Calculated properties

Formula; Space group; experimental value; Method; Result
HgMoO4 (mercury(II) molybdate); C2/c, no. 15; -; DFT-r2SCAN; "pressure dependence ∂νi/∂P of the highest-frequency vibration -1.9 cm-1/GPa; Gruneisen parameter of the highest phonon mode -0.12; lowest mode Grüneisen parameter γi, excluding modes below 50 cm-1 -0.2; bulk modulus of elasticity 56 GPa"
Be2Si2As3P; C2; -; DFT-r2SCAN; "pressure dependence ∂νi/∂P of the highest-frequency vibration 9.1 cm-1/GPa; Gruneisen parameter of the highest phonon mode 1.41; lowest mode Grüneisen parameter γi, excluding modes below 50 cm-1 -0.5; bulk modulus of elasticity 88 GPa"
Fe(NH3)2C2O4; C2/c; -; r2SCAN+U+rVV10; "pressure dependence ∂νi/∂P of the highest-frequency vibration 9.9 cm-1/GPa; Gruneisen parameter of the highest phonon mode 0.06; bulk modulus of elasticity 22 GPa"
Cr3BO6; Pnma, no. 62; -; r2SCAN+U; "pressure dependence ∂νi/∂P of the highest-frequency vibration 5.8 cm-1/GPa; Gruneisen parameter of the highest phonon mode 1.25; lowest mode Grüneisen parameter γi, excluding modes below 50 cm-1 0.0; bulk modulus of elasticity 219 GPa"
La4SiO8; Pnma, no. 62; -; DFT-r2SCAN; "pressure dependence ∂νi/∂P of the highest-frequency vibration 6.1 cm-1/GPa; Gruneisen parameter of the highest phonon mode 0.77; bulk modulus of elasticity 114 GPa"
CuC2S2O6F6 (Cu(OTf)2); P-1, no. 2; -; r2SCAN+rVV10; "pressure dependence ∂νi/∂P of the highest-frequency vibration 1.8 cm-1/GPa; Gruneisen parameter of the highest phonon mode 0.03; lowest mode Grüneisen parameter γi, excluding modes below 50 cm-1 -0.01; bulk modulus of elasticity 20 GPa"
ErCoC2; Amm2; -; DFT-r2SCAN; "pressure dependence ∂νi/∂P of the highest-frequency vibration 3.4 cm-1/GPa; Gruneisen parameter of the highest phonon mode 0.46; lowest mode Grüneisen parameter γi, excluding modes below 50 cm-1 0.46; bulk modulus of elasticity 177 GPa"
CuPt-ordered InGaP2; R3m; -; DFT-r2SCAN; "pressure dependence ∂νi/∂P of the highest-frequency vibration 6.4 cm-1/GPa; Gruneisen parameter of the highest phonon mode 1.34; lowest mode Grüneisen parameter γi, excluding modes below 50 cm-1 -1.3; bulk modulus of elasticity 75 GPa"
Sn3(PO4)F3; R3, no. 146; -; DFT-r2SCAN; "pressure dependence ∂νi/∂P of the highest-frequency vibration 10.2 cm-1/GPa; Gruneisen parameter of the highest phonon mode 0.17; bulk modulus of elasticity 17 GPa"
kermesite (antimony oxysulfide); -; -; r2SCAN+rVV10; "pressure dependence ∂νi/∂P of the highest-frequency vibration 7.6 cm-1/GPa; Gruneisen parameter of the highest phonon mode 0.28; lowest mode Grüneisen parameter γi, excluding modes below 50 cm-1 -2.3; bulk modulus of elasticity 23 GPa"
Ca5(PO4)3F; P63/m; bulk modulus 94 GPa (fluorapatite, mineral, ultrasonic); DFT-r2SCAN; "pressure dependence ∂νi/∂P of the highest-frequency vibration 4.5 cm-1/GPa; Gruneisen parameter of the highest phonon mode 0.37; lowest mode Grüneisen parameter γi, excluding modes below 50 cm-1 -3.1; bulk modulus of elasticity 94 GPa"
La2MgNiO6; R-3; -; r2SCAN+U; "pressure dependence ∂νi/∂P of the highest-frequency vibration 7.1 cm-1/GPa; Gruneisen parameter of the highest phonon mode 1.69; lowest mode Grüneisen parameter γi, excluding modes below 50 cm-1 -1.49; bulk modulus of elasticity 168 GPa"
barium scandium fluoride (Ba3Sc2F12); P4/mbm, no. 127; -; DFT-r2SCAN; "pressure dependence ∂νi/∂P of the highest-frequency vibration 2.4 cm-1/GPa; Gruneisen parameter of the highest phonon mode 0.32; lowest mode Grüneisen parameter γi, excluding modes below 50 cm-1 0.17; bulk modulus of elasticity 67 GPa"
zinc molybdenum oxide (Zn2Mo3O8); P63mc, no. 186; -; r2SCAN+U; "pressure dependence ∂νi/∂P of the highest-frequency vibration 4.1 cm-1/GPa; Gruneisen parameter of the highest phonon mode 0.90; lowest mode Grüneisen parameter γi, excluding modes below 50 cm-1 0.3; bulk modulus of elasticity 187 GPa"
YAl7N8; Cm; -; DFT-r2SCAN; "pressure dependence ∂νi/∂P of the highest-frequency vibration 4.5 cm-1/GPa; Gruneisen parameter of the highest phonon mode 1.10; lowest mode Grüneisen parameter γi, excluding modes below 50 cm-1 -0.8; bulk modulus of elasticity 188 GPa"
WO(P2O7); C2/m, no. 12; -; r2SCAN+rVV10; "pressure dependence ∂νi/∂P of the highest-frequency vibration 1.9 cm-1/GPa; Gruneisen parameter of the highest phonon mode 0.04; lowest mode Grüneisen parameter γi, excluding modes below 50 cm-1 -0.1; bulk modulus of elasticity 29 GPa"
D0a NbNi3; -; -; DFT-r2SCAN; "pressure dependence ∂νi/∂P of the highest-frequency vibration 2.6 cm-1/GPa; Gruneisen parameter of the highest phonon mode 2.26; lowest mode Grüneisen parameter γi, excluding modes below 50 cm-1 1.5; bulk modulus of elasticity 230 GPa"
3R-niobium disulfide; -; bulk modulus 57 GPa (3-layer polytype, powder X-ray diffraction in a diamond anvil cell to 14 GPa); r2SCAN+rVV10; "pressure dependence ∂νi/∂P of the highest-frequency vibration 4.7 cm-1/GPa; Gruneisen parameter of the highest phonon mode 0.46; lowest mode Grüneisen parameter γi, excluding modes below 50 cm-1 0.17; bulk modulus of elasticity 38 GPa"
YZnPO; R-3m, no. 166; -; DFT-r2SCAN; "pressure dependence ∂νi/∂P of the highest-frequency vibration 2.5 cm-1/GPa; Gruneisen parameter of the highest phonon mode 0.58; lowest mode Grüneisen parameter γi, excluding modes below 50 cm-1 0.58; bulk modulus of elasticity 108 GPa"
zircon-type LuVO4; I41/amd; bulk modulus 147 GPa (powder, high-pressure X-ray diffraction in methanol-ethanol); DFT-r2SCAN; "pressure dependence ∂νi/∂P of the highest-frequency vibration 5.6 cm-1/GPa; Gruneisen parameter of the highest phonon mode 0.91; lowest mode Grüneisen parameter γi, excluding modes below 50 cm-1 -8.9; bulk modulus of elasticity 149 GPa"
BaBOF3; P21/c, no. 14; -; DFT-r2SCAN; "pressure dependence ∂νi/∂P of the highest-frequency vibration 0.7 cm-1/GPa; Gruneisen parameter of the highest phonon mode 0.03; lowest mode Grüneisen parameter γi, excluding modes below 50 cm-1 -0.13; bulk modulus of elasticity 46 GPa"
Sr-Pd-In compound SrPdIn; Pnma, no. 62; -; DFT-r2SCAN; "pressure dependence ∂νi/∂P of the highest-frequency vibration 4.4 cm-1/GPa; Gruneisen parameter of the highest phonon mode 1.70; lowest mode Grüneisen parameter γi, excluding modes below 50 cm-1 1.4; bulk modulus of elasticity 58 GPa"
Cu2HgSnSe2S2; Fmm2, no. 42; -; DFT-r2SCAN; "pressure dependence ∂νi/∂P of the highest-frequency vibration 7.0 cm-1/GPa; Gruneisen parameter of the highest phonon mode 1.47; lowest mode Grüneisen parameter γi, excluding modes below 50 cm-1 -0.5; bulk modulus of elasticity 65 GPa"
Ga2TeSe2; I41md, no. 109; -; r2SCAN+rVV10; "pressure dependence ∂νi/∂P of the highest-frequency vibration 5.2 cm-1/GPa; Gruneisen parameter of the highest phonon mode 0.50; lowest mode Grüneisen parameter γi, excluding modes below 50 cm-1 -1.5; bulk modulus of elasticity 28 GPa"